DFT results

r²SCAN predicts that Sn₇SSe₃Te₃ in Cm has a V/N of 29.8 Å³/atom.

GFN1-xTB (tight binding) predicts that In5P2As3 in R3m has a V/N of 27.4 Å³/atom.

GGA-PBE predicts that face-centered cubic iridium has a V/N of 14.5 Å³/atom. Experiment gives it a volume of 14.15 Å³/atom (diffraction).

PBE+D3(BJ) gives AlB₂As₃ in P3̄m1 a V/N of 16.2 Å³/atom.

PET-OMat-S (machine-learned potential) gives WO2Se in P4/mmm a V/N of 18.7 Å³/atom.

PET-OMat-S (machine-learned potential) predicts that Co₃NiPt₄ intermetallic in Im3̄m has a V/N of 13.5 Å³/atom.

GGA-PBEsol gives BaPbSn2O6 in P4/mmm (at 15 GPa) a V/N of 12.8 Å³/atom.

GGA-PBEsol predicts that Cu2FeSSe2 in P3m1 (+2% uniaxial strain along [11-20]) has a V/N of 17.6 Å³/atom.

MACE-MPA-0 (machine-learned potential) gives In₂PN in P3m1 a V/N of 20.6 Å³/atom.

GGA-PBEsol predicts that Fe2PtNi in Pmmm has a V/N of 12.2 Å³/atom.

PET-MAD-S 1.6 (machine-learned potential) gives the indium gallium arsenide In₆GaAs₇ in R3m (+0.5% biaxial strain parallel to (0001)) a V/N of 27.8 Å³/atom.

SCAN predicts that silica (SiO₂) in P6₂22 has a V/N of 13.6 Å³/atom. When it is measured, the volume is 13.23 Å³/atom (diffraction).

GGA-PBEsol predicts that Cu₂HOI in Pnma has a V/N of 17.2 Å³/atom.

PET-OMat-S (machine-learned potential) predicts that La₃Ir₂ intermetallic in R3̄ has a V/N of 26.9 Å³/atom.

GGA-PBEsol predicts that Li₂AuIn intermetallic in F4̄3m has a V/N of 16.6 Å³/atom. Experimentally, it has a volume of 16.90 Å³/atom (diffraction).

PET-OMat-S (machine-learned potential) predicts that CdMgNF in P3m1 (+3% biaxial strain parallel to (0001)) has a V/N of 16.4 Å³/atom.